Computed values

We ran SCAN on the Hf-V-Fe compound Hf<sub>2</sub>V<sub>3</sub>Fe (space group R-3m, No. 166) and found that its density of states within about 0.2 eV of the Fermi energy is 0.877 states/eV per atom.
When the Ir-Ga compound IrGa (space group Pnma, No. 62) is calculated with HSE06, the calculated band gap is 0.00 eV.
When Pd<sub>8</sub>SbP<sub>2</sub> (space group C2/m, No. 12) (+1.5% biaxial strain in the (100) plane) is calculated with HSE06, the density of states within about 0.4 eV of the Fermi energy is 0.306 states/eV per atom.
We ran HSE06 on the Sc-Ru-Pd-Zn compound Sc<sub>4</sub>RuPd<sub>2</sub>Zn (space group R-3m, No. 166) and found that its density of states within about 0.2 eV of the Fermi energy is 0.443 states/eV per atom.
We ran PET-OMat-S (machine-learned potential) on Fe<sub>2</sub>CrCSn (space group P4/mmm, No. 123) and found that its bulk elastic modulus is 131 GPa.
We ran PET-OMat-S+D3(BJ) (machine-learned potential) on mercury nitride (HgN<sub>3</sub>) (space group P2<sub>1</sub>/c, No. 14) (at 2 GPa) and found that its average volume per atom is 15.7 Å3/atom.
We ran SevenNet-l3i5 (machine-learned potential) on the Mg-Al compound Mg<sub>2</sub>Al (space group Cmcm, No. 63) and found that its G<sub>Hill</sub> is 8.88 GPa, its Young's modulus (Voigt–Reuss–Hill average) is 25.01 GPa, its energy difference ΔE with respect to the C2/c phase is -1.84 meV per atom, its Poisson's ratio from the Hill-averaged bulk and shear moduli is 0.408, its longitudinal acoustic velocity (polycrystalline average) is 5.287 km/s and its transverse acoustic velocity v<sub>T</sub> in polycrystalline form is 2.084 km/s.
When CSe<sub>2</sub> (space group Cmce, No. 64) (at 0.5 GPa) is calculated with r2SCAN+D3(BJ), the G<sub>Hill</sub> is 3.73 GPa, the Young's modulus (Voigt–Reuss–Hill average) is 9.98 GPa and the Poisson's ratio from the Hill-averaged bulk and shear moduli is 0.338.
We ran r2SCAN on LaIn2BiSe4 (space group P2/m) and found that its strong-absorption onset (α = 10 μm⁻¹) is 1.557 eV, its reflectance at 589 nm is 44.05 %, its refractive index n (λ = 193 nm) is 0.911 and its 193 nm extinction coefficient is 1.843.
When MgCdMn<sub>4</sub>S<sub>2</sub>Se<sub>4</sub> (space group P1, No. 1) is calculated with HSE06 (remark: not the ground state), the calculated band gap is 1.95 eV.
We ran rev-vdW-DF2 on indium gallium selenide (InGa<sub>2</sub>Se<sub>3</sub>) (space group C2/m, No. 12) and found that its calculated band gap is 0.84 eV.
When the Hf-Mo-Pb compound Hf<sub>2</sub>MoPb (space group P4/mmm, No. 123) is calculated with HSE06, the density of states within about 0.2 eV of the Fermi energy is 0.305 states/eV per atom and the average Fermi velocity is 5.839 10⁵ m/s.
We ran v2-sregTM on Pd2Ge (space group P63/mmc) and found that its density of states within about 0.2 eV of the Fermi energy is 0.518 states/eV per atom.
When yttrium platinum arsenide (Y<sub>3</sub>Pt<sub>4</sub>As<sub>4</sub>) (space group Immm, No. 71) is calculated with PET-OMat-S (machine-learned potential), the ΔH<sub>f</sub> is -0.97 eV atom⁻¹.
We ran PBEsol on strontium calcium telluride (SrCa<sub>2</sub>Te<sub>3</sub>) (space group P-3m1, No. 164) and found that its C13 is 27.38 GPa, its C33 is 61.94 GPa, its C44 is 31.74 GPa, its median optical excitation energy is 4.667 eV, its Poisson's ratio from the Hill-averaged bulk and shear moduli is 0.244 and its longitudinal acoustic velocity (polycrystalline average) is 3.902 km/s.
When strontium copper tungsten oxide (Sr<sub>2</sub>CuWO<sub>6</sub>) (space group I4/m, No. 87) (+0.75% biaxial strain in the (100) plane) is calculated with CHGNet 0.3.0 (machine-learned potential), the average volume per atom is 13.1 Å3/atom. Measurements on unstrained Sr2CuWO6 (I4/m) find a volume of 12.32 Å³/atom (diffraction).